DFT results

With B3LYP, we obtain for tetragonal ZrGeO4 in I4_1/a a bulk elastic modulus of 215 GPa. Measurements on it find a bulk modulus of 238 GPa (high-pressure angle-dispersive powder X-ray diffraction).

Calculations on tetragonal copper cobalt tin sulfide (Cu2CoSnS4) in I-42m with r2SCAN meta-GGA (remark: the highest polar mode's) yield a TO phonon frequency at Γ of 343 1/cm.

Calculations on wurtzite BeO in P6_3mc with DFT (PBE) yield a unit cell dimension a of 2.716 angstrom and a unit cell dimension c of 4.411 angstrom. Experimentally, it has a = 2.698, c = 4.377 Å (alpha, 298 K).

Calculations on 2H-ZnS with r2SCAN meta-GGA yield an isotropic shear modulus of 34.8 GPa, an orientation-averaged Young's modulus of 90.9 GPa, a ν_iso of 0.306, a stiffness matrix element C11 of 127 GPa, a stiffness matrix element C12 of 58.7 GPa and a stiffness matrix element C13 of 45.5 GPa. As measured, it has a shear modulus of 33.3 GPa (single crystal), a Young's modulus of 87.3 GPa (single crystal), a Poisson's ratio of 0.31 (single crystal), a C11 of 124 GPa (single crystal, ultrasonic), a C12 of 66.3 GPa and a C13 of 45 GPa (wurtzite (2H), single crystal, 298 K).

With r2SCAN+rVV10, we obtain for BaZnP2O7 in P-1 an enthalpy of formation of -2.7 eV per atom.

Calculations on tetragonal Zn3P2S8 in P-4n2 (based on the r2SCAN crystal structure) with r2SCAN0 yield a calculated direct gap Eg^dir of 4.38 eV. As measured, it has a band gap of 3.12 eV (optical).

With r2SCAN0, we obtain for MgSiO3 ilmenite an atomic volume of 9 Å3/atom. When MgSiO3 (R-3) is measured, the volume is 8.75 Å³/atom (diffraction).

Calculations on trigonal Cs3Bi2I6Cl3 in P-3m1 with r2SCAN+D4 yield an enthalpy of formation of -1.3 eV per atom.

Calculations on monoclinic Cs2ZnGe3S8 in P2_1/c with SCAN (remark: it relaxed far from the starting structure) yield an enthalpy of formation of -0.8 eV per atom.

With r2SCAN meta-GGA, we obtain for ilmenite-type MnTiO3 an energy of cohesion of 6.10 eV per atom.

Calculations on cubic lithium fluoride (LiF) in Fm-3m with BEEF-vdW yield a stiffness matrix element C33 of 102 GPa, a stiffness matrix element C44 of 62.8 GPa and a stiffness matrix element C66 of 62.8 GPa. In experiments on it, the C44 is 62.8 GPa (single crystal, 300 K, adiabatic).

With BEEF-vdW, we obtain for orthorhombic rubidium copper vanadium sulfide (Rb2CuVS4) in Fddd an atomic volume of 29 Å3/atom. Experiment gives Rb2CuVS4 (Fddd) a volume of 26.55 Å³/atom (293 K, diffraction).